Simulation summary

formula, symmetry, case, functional, remark, result, experiment
Cd3ZnS2Se2, Amm2, "(010) surface, 15.8 Å film", HSE06, -, ionization potential 5.50 eV, -
rhombohedral Sc2IrNi3, R-3m, "Sc-site Lu (LuSc), sublattice concentration 1/8", PBEsol, -, density of states within about 0.4 eV of the Fermi level 0.883 states/eV per atom, -
monoclinic Zn2AlInN2O2, Pc, -, LDA, -, formation energy -1.31 eV per atom, -
AuAg4Al, Cmmm, "(010) surface, 18.8 Å film", EAM (force field), -, surface energy 0.87 J/m², -
trigonal Hf3Co2NiSi3, P3m1, "(11-20) facet, thickness t = 3.9 Å", SevenNet-l3i5 (machine-learned potential), -, surface energy 1.73 J/m², -
AuCu, Pm-3m, -, OFR2, doubtful: it includes the strain energy of another functional's geometry, formation energy -0.04 eV per atom, "AuCu (P4/mmm): formation enthalpy = -17.99 kJ/mol (320 K, liquid tin solution calorimetry)"
rhombohedral Hg3Zn2Te5, R3m, "(11-20) facet, thickness t = 6.7 Å", HSE06, -, surface energy 0.18 J/m², -
monoclinic Ca2La2Ir, P2/m, "Ir-site Ag (AgIr), sublattice concentration 1/6", r²SCAN+SOC, doubtful: it includes the strain energy of another functional's geometry, substitution energy 1.90 eV, -
triclinic La2W2O9, -, "La-site Hf (HfLa) (site 2 of 2), sublattice concentration 1/4", r²SCAN+D3(BJ), -, net spin moment of the cell 1 μB, -
mitrofanovite Pt3Te4, R-3m, -, r²SCAN, -, lattice constant a 4.008 Å; lattice constant c 36.92 Å; density 10.63 g/cm³; mean distance to the nearest neighbour 2.648 Å; shortest distance between two atoms 2.613 Å, "a = 3.987, c = 35.361 Å (powder X-ray diffraction)"
orthorhombic Ba3MgGe2, Ibam, "(010) facet, thickness t = 7.7 Å", HSE06, -, electron affinity 1.69 eV, -
ZrTi3Fe4, P4/mmm, -, r²SCAN, -, lattice constant a 4.235 Å; lattice constant c 5.999 Å, -
tetragonal Rh2NiInB, P4/mmm, "neutral antisite In on the Rh sublattice (InRh), supercell of 30 atoms", HSE06, -, density of states within about 0.4 eV of the Fermi level 0.303 states/eV per atom, -
orthorhombic V5Ir, Cmmm, "(100) facet, thickness t = 8.5 Å", HSE06, -, density of states within about 0.2 eV of the Fermi level 0.672 states/eV per atom, -
orthorhombic KAu3Sn3, Pmmn, "(100) facet, thickness t = 11.6 Å", HSE06, -, calculated band gap 0.00 eV, -
tetragonal WTi3C4, I4/mmm, -, r²SCAN, -, lattice constant a 4.318 Å; lattice constant c 8.670 Å; density 7.715 g/cm³; mean distance to the nearest neighbour 2.158 Å; shortest distance between two atoms 2.156 Å, -
monoclinic Sr2LaCu9, C2/m, "Cu-site Li (LiCu) (site 3 of 3), sublattice concentration 1/27", HSE06, -, density of states within about 0.4 eV of the Fermi level 0.418 states/eV per atom, -
monoclinic MgCdS2, Cm, -, MS2, doubtful: it includes the strain energy of another functional's geometry, formation energy -1.09 eV per atom, -
NbVO5, P21/m, "(010) surface, 3.7 Å film", r²SCAN+D3(BJ), -, calculated band gap 2.48 eV, -
orthorhombic PtAgF4, Fmmm, -, r²SCAN, -, density of states within about 0.4 eV of the Fermi level 1.032 states/eV per atom, -
trigonal HfZrBiSb, P-3m1, -, BEEF-vdW, doubtful: it includes the strain energy of another functional's geometry, formation energy -0.30 eV per atom, -
tetragonal Zr2AgAl2, P4/mbm, "(100) facet, thickness t = 6.6 Å", HSE06, doubtful: it includes the strain energy of another functional's geometry, surface energy 1.95 J/m², -
parkerite-type Ni3Bi2Se2, -, "neutral Bi vacancy defect (VBi) (site 1 of 2), supercell of 28 atoms", PBEsol, -, density of states within about 0.4 eV of the Fermi level 0.457 states/eV per atom, -
wurtzite-derived MgGeN2, -, "Mg-site Au (AuMg), sublattice concentration 1/8", LDA, -, net spin moment of the cell 0.914 μB; largest spin moment on one atom 0.298 μB, -